Compound  Symmetry  Case  Theory  Remark  Result  measured
rhombohedral Cd₅S₂SeTe₂  R3m  uniaxial strain ∥ [0001]: -1.5%  HSE06  -  theoretical direct band gap 0.922 eV  -
PbSnO3  Amm2  -  PBE  -  V/N 14.4 Å3/atom  PbSnO3 (Fd-3m): volume = 15.39 Å³/atom (diffraction)
low-temperature 2H-MnBaO₃  -  uniaxial strain ∥ [0001]: +0.5%  PBE  -  largest local magnetic moment (spin contribution) 2.665 μ_B  MnBaO3 (P63cm): ordered moment = 1.31 μB (for Mn, at 1.7 K, by neutron diffraction, on a powder)
B2 PdMn  Pm3̄m  -  PBE  -  formation enthalpy -0.22 eV/atom  -
monoclinic Sn₂Cu₂AgPd₃  Pm  +1.6% biaxial strain parallel to (001)  PBE  -  DOS within ~0.2 eV of E_F 0.396 states/eV per atom; strain energy 3.485 meV per atom; average in-plane stress (tensile positive) 2.139 GPa  -
orthorhombic Ge₂CSe₆  C222  at 4.5 GPa  LDA  doubtful: the gap is so narrow that the bands may be crossed or inverted  theoretical direct band gap 0.043 eV  -
SrRuO3  I4/mcm  +2% uniaxial strain along [110]  PW91  -  DOS within ~0.2 eV of E_F 0.442 states/eV per atom; spin polarisation near the Fermi level -37.88 %; largest local magnetic moment (spin contribution) 1.289 μ_B  SrRuO3 (Pnma): ordered moment = 1.4 μB (for Ru, at a low temperature, by neutron diffraction, on a powder)
rhombohedral B₂PSb  R3m  -  r2SCAN  -  formation enthalpy 0.09 eV/atom  -
PtIr3Ge4  Pm  -  PBEsol  -  calculated density 14.17 g/cm3; mean nearest-neighbour distance 2.473 Å; lattice parameter along the a axis 5.556 Å; cell length b 3.577 Å; c 6.265 Å; β angle of the conventional unit cell 90.24 deg  -
MnCo3  Pm-3m  -  PBEsol  not the ground state; doubtful  formation enthalpy 0.11 eV/atom  -
SnBiSbTe4  -  sheet, -1.5% biaxial strain in its plane  MACE-MPA-0 (machine-learned potential)  -  strain energy 2.798 meV per atom; average in-plane stress (tensile positive) -1.268 N/m  -
PdSe  F-43m  -  r2SCAN  -  DOS within ~0.2 eV of E_F 0.879 states/eV per atom; Fermi velocity averaged over the Fermi surface 6.423 10⁵ m/s; E − E(P42/m) 275.7 meV per atom  -